## Sc2AsSe in #194
GGA-PBEsol results
magnetization M: 0.00 μ_B/atom

## Ti3PbC2 in #194
r²SCAN results
magnetization M: 0.00 μ_B/atom

## Mg11Cd4ZnTe16 in #121
HSEsol results
magnetization M: 0.00 μ_B/atom

## Bi16Ti15MoO56 in #2
r²SCAN results
remark: the magnetic order is undecided
magnetization M: 0.02 μ_B/atom

## AuSc7Hf16N16 in #69
r²SCAN results
magnetization M: 0.00 μ_B/atom

## Na2Sn(SeO4)2 in R-3m
r²SCAN results
magnetization M: 0.00 μ_B/atom

## NaFe47Ge16 in #139
r²SCAN results
magnetization M: 1.92 μ_B/atom

## Fe3Ga4 in #12
r²SCAN results
magnetization M: 0.00 μ_B/atom
experimental value: net moment 0.643 μB/atom (at a low temperature, from the saturation magnetisation, on a single crystal)

## MnPd5 in P-62m
r²SCAN results
magnetization M: 0.93 μ_B/atom

## Pd5Al in #62
r²SCAN results
magnetization M: 0.00 μ_B/atom

## Hg2Cd2ZnSe5 in #119
HSEsol results
magnetization M: 0.00 μ_B/atom

## Sc6IrTe2 in #189
r²SCAN results
remark: the magnetic order is undecided
magnetization M: 0.09 μ_B/atom

## Co2B in #140
r2SCAN+rVV10 results
magnetization M: 0.89 μ_B/atom
experimental value: saturation moment per atom 0.507 μB (printed per 3d atom)

## K2Pd3S4 in #70
r2SCAN+rVV10 results
magnetization M: 0.00 μ_B/atom

## Sr2NdRuO6 in #12
r2SCAN+rVV10 results
remark: 4f moments left out
magnetization M: 0.00 μ_B/atom

## Zn7In8SnP8S8 in P1
HSE results
magnetization M: 0.00 μ_B/atom

## BiGa31O48 in #1
r2SCANh results
magnetization M: 0.00 μ_B/atom

## C49 TiSi2 in #63
r²SCAN results
magnetization M: 0.00 μ_B/atom

## KGaTe2 in #43
r²SCAN results
magnetization M: 0.00 μ_B/atom

## LiIr in #187
r²SCAN results
magnetization M: 0.00 μ_B/atom

## eta-Mo3Co3N
r2SCAN+rVV10 results
magnetization M: 0.83 μ_B/atom

## CdSiP2 in I-42d
HSE results
magnetization M: 0.00 μ_B/atom

## Hf2TcPd in #225
r2SCAN+rVV10 results
magnetization M: 0.00 μ_B/atom

## LaHg2Bi in #123
r2SCAN+rVV10 results
magnetization M: 0.00 μ_B/atom